At the LAK level, MgCoF$_{4}$ in No. 65 shows a theoretical band gap of 1.84 eV.
Measurements on unstrained Rh2P (C1, Fm-3m) find a band gap of 0 eV (a metal, no gap). At the vdW-DF-C09 level, Rh$_{2}$P in No. 62 (in the unit cell of Co$_{2}$P) shows a theoretical band gap of 0.00 eV.
As measured, CsCl (Pm-3m) has a band gap of 8.3 eV. According to GW (G₀W₀@PBE), rock-salt CsCl has a theoretical band gap of 7.61 eV.
According to HSE03, LiCu3O2 in R-3m (at 2.5 GPa) has a theoretical band gap of 2.41 eV.
At the HSE06 level, a nanosheet of InOCl shows a theoretical band gap of 4.26 eV.
As measured, SiC (6H, P63mc) has a band gap of 2.86 eV (300 K). According to HSE06@PBE, SiC in Imm2 has a theoretical band gap of 1.13 eV.
According to PBE, L10 PtPd (+0.75% (001) biaxial strain) has a theoretical band gap of 0.00 eV.
At the PBE level, TaMo$_{2}$N$_{3}$ in No. 187 (+2% axial strain in the [0001] direction) shows a theoretical band gap of 0.00 eV.
At the HSE06@PBE level, AgInSeS in No. 24 (-1% (010) biaxial strain) shows a theoretical band gap of 1.05 eV.
Experimentally, RbH (Fm-3m) has a band gap of 4.91 eV (powder, optical transmission). According to PBE+D3(BJ), NaCl-type RbH has a theoretical band gap of 2.89 eV.
At the GW (G₀W₀@PBE) level, ZrPtS$_{4}$ in No. 10 (-1% (100) biaxial strain) shows a theoretical band gap of 1.22 eV.
Experiment gives unstrained AlH3 (R-3c) an optical gap of 3.72 eV (powder, UV-vis diffuse reflectance absorption edge). At the LDA level, AlH3 in R-3c (-2.4% biaxial strain in the (0001) plane, other dimensions held) shows a theoretical band gap of 2.07 eV.
According to PBEsol, In$_{4}$NPAs$_{2}$ in No. 8 (+2.4% (001) biaxial strain, out-of-plane dimension fixed) has a theoretical band gap of 0.00 eV.
According to PBE0@PBE, Ga4Al2PAs5 in Cm (-1.5% biaxial strain in the (100) plane) has a theoretical band gap of 2.50 eV.
Experimentally, SnO2 (P42/mnm) has a band gap of 3.6 eV (bulk). According to PW91, tetragonal rutile SnO$_{2}$ has a theoretical band gap of 0.97 eV.
According to GW (G₀W₀@PBEsol), Li$_{2}$SnWO$_{6}$ in No. 83 (at 10 GPa) has a theoretical band gap of 4.13 eV.
At the HSE06@PBE level, matlockite-type BaFI (uniaxial [100] strain of +1.6%, laterally clamped) shows a theoretical band gap of 4.85 eV.
According to LDA, TaTi2VSi4 in Pmm2 (at 4 GPa) has a theoretical band gap of 0.00 eV.
According to vdW-DF2, W$_{4}$S$_{7}$Te in No. 8 has a theoretical band gap of 0.92 eV.
As measured, BaZrO3 (cubic perovskite, Pm-3m) at ambient pressure has a band gap of 4.74 eV (UV-visible transmittance). According to HSE06@PBE, cubic perovskite BaZrO$_{3}$ (at 6 GPa) has a theoretical band gap of 5.12 eV.
At the r2SCAN+D3(BJ) level, a nanosheet of InGaSe$_{2}$ shows a theoretical band gap of 2.17 eV.
At the PBE+D3(BJ) level, ReS8Ti3 in P-6m2 (P = 0.5 GPa) shows a theoretical band gap of 0.00 eV.
According to HSE06@PBE, SiSbAsO$_{7}$ in No. 173 has a theoretical band gap of 3.88 eV.
At the HSE06@PBE level, RhNbO$_{4}$ in No. 109 shows a theoretical band gap of 2.57 eV.